Computed values

rhombohedral SnIn$_6$Rh$_3$ (space group R-3m) by r²SCAN → volume 20.8 Å³ per atom
tetragonal Mg$_3$As$_2$ (space group P-4m2) by r²SCAN → volume 23.9 Å³ per atom [experimental value: Mg3As2 (Pn-3m): volume = 22.70 Å³/atom (diffraction)]
monoclinic AlNa$_3$O$_3$ (space group C2/m) by r²SCAN → volume 12.9 Å³ per atom
cubic Al$_2$IrLi (space group Fm-3m) by PBE → volume 13.8 Å³ per atom [experimental value: volume = 13.54 Å³/atom (diffraction)]
tetragonal Al$_2$PbS$_4$ (space group I422) by PBEsol → volume 22.4 Å³ per atom
cubic InLa$_3$Br$_3$ (space group Pm-3m) by r2SCAN+rVV10 → volume 34.5 Å³ per atom
rhombohedral USrN$_2$ (space group R-3m) by r²SCAN → volume 16.6 Å³ per atom
tetragonal Sc$_3$CO$_2$ (space group I4/mmm) by r²SCAN → volume 11.6 Å³ per atom